First-principles data

Cu₃KS₂ (C2/m) by r²SCAN -> ΔE_f -0.57 eV per atom
tephroite (Mn₂SiO₄) by SCAN -> ΔE_f -2.39 eV per atom; vs expt.: formation enthalpy -1730.5 kJ/mol (298 K)
cubic CoO (Fm3̄m) by revPBE (remark: in its own antiferromagnetic order) -> magnetization M 0.00 Bohr magnetons per atom
LiNb3O8 (P21/c) by GGA-PBE -> average volume per atom 11.8 Å³/atom; vs expt.: volume 11.40 Å³/atom (diffraction)